According to SCAN, a 2D sheet of tetragonal SnPbO₂ (P4/nmm) (4-layer slab) has an E_vac − E_CBM of 4.07 eV.
At the HSE06 hybrid DFT level, the (110) surface of cubic AlN (aluminium nitride) (Fm3̄m) (t_film = 15.7 Å) shows an ionization potential (IP) of 5.43 eV. As measured, AlN (P63mc) has an ionisation energy of 9.5 eV (air-exposed epitaxial film, unchanged after sputter and anneal, synchrotron ARUPS).
According to DFT (PBE), the (0001) surface of rhombohedral Y₂O₃ (yttrium sesquioxide) (R3̄c) (t_film = 7.6 Å) has an E_vac − E_CBM of 1.35 eV. Experimentally, Y2O3 (Ia-3) has an electron affinity of 1.84 eV.
At the DFT (PBE) level, monoclinic Mg₂GeZnO₄ (P2/m) (remark: doubtful) shows an effective mass of electrons of 0.81 mₑ.
At the GFN1-xTB (tight binding) level, zinc-blende GaN (F-43m) shows a Hill-averaged shear modulus G_H of 54.46 GPa, an aggregate Young's modulus Y (VRH) of 137.8 GPa, an elastic modulus C11 of 148.1 GPa, an elastic modulus C12 of 72.66 GPa, an elastic modulus C44 of 69.67 GPa and a Poisson's ratio (Voigt–Reuss–Hill average) of 0.265. As measured, GaN (F-43m) has a C11 of 285 GPa (4.7 K, picosecond acoustics). As measured, GaN (F-43m) has a Young's modulus of 293 GPa (film, Berkovich nanoindentation), a C12 of 149 GPa (film, 515 nm, 295 K, surface Brillouin scattering) and a C44 of 157.7 GPa (film, 515 nm, 295 K, surface Brillouin scattering). As measured, GaN (P63mc) has a shear modulus of 120 GPa (isotropic average) and a Poisson's ratio of 0.255 (isotropic average of measured elastic constants).
At the r2SCAN meta-GGA level, the (010) surface of orthorhombic WTaSi₄ (Cmmm) (t_film = 8.0 Å) shows a density of states within about 0.2 eV of the Fermi energy of 0.322 states/eV per atom.
At the r2SCAN meta-GGA level, trigonal MoP (molybdenum monophosphide) (P3m1) shows a lattice constant a of 3.236 Å and a c lattice constant of 3.182 Å.
According to DFT-LDA, NbWMo2S8 (Pmm2) (remark: doubtful: it includes the strain energy of another functional's geometry) has a ΔH_f of -1.11 eV/atom.
At the DFT (PBEsol) level, a (001) surface slab of MgS (magnesium monosulfide) (t ≈ 10 Å, outermost Mg atoms replaced with Cd) shows a calculated lowest direct band-gap energy E_dir of 1.893 eV.
At the DFT-LDA level, Sn substituting for Ge (site 1 of 3) in Ge3Si5 (Pmm2) (1 in 12) (remark: doubtful: it includes the strain energy of another functional's geometry) shows an energy of substitution of 0.44 eV.
According to HSE06@PBE, a 2D sheet of InBiSe₃ (remark: doubtful) has an ionization potential (IP) of 6.13 eV.
At the WC level, TiMnO3 (R3c) shows a largest on-site spin moment of 3.763 Bohr magnetons. When it is measured, the ordered moment is 3.9 μB (for Mn, 2 K, neutron diffraction).
According to DFT (PBEsol), neutral interstitial tin (Snᵢ) in orthorhombic SnGe₃ (Pmn2₁) (in the tin-rich limit, using a cell of 32 atoms) (remark: doubtful: it includes the strain energy of another functional's geometry) has a ΔE_f of 2.38 eV.
According to PBE+D3(BJ), a 2D sheet of orthorhombic MoWSSe₃ (Pmn2₁) (layer number N = 1) (remark: doubtful) has an effective mass of electrons of 0.51 mₑ.
At the r2SCAN meta-GGA level, platinum at the nickel position (Pt_Ni) in orthorhombic NiSi (nickel monosilicide) (Pmmn) (1 out of 16) shows a density of states within about 0.4 eV of the Fermi energy of 0.255 states/eV per atom.
According to DFT (PBE), tetragonal HfZrGeTiO₈ (I4̄) (remark: doubtful: it includes the strain energy of another functional's geometry) has an energy of mixing ΔE_mix (reference states: HfZr₂TiO₈ and HfGe₂TiO₈, both in space group I4̄) of 35.50 meV/atom.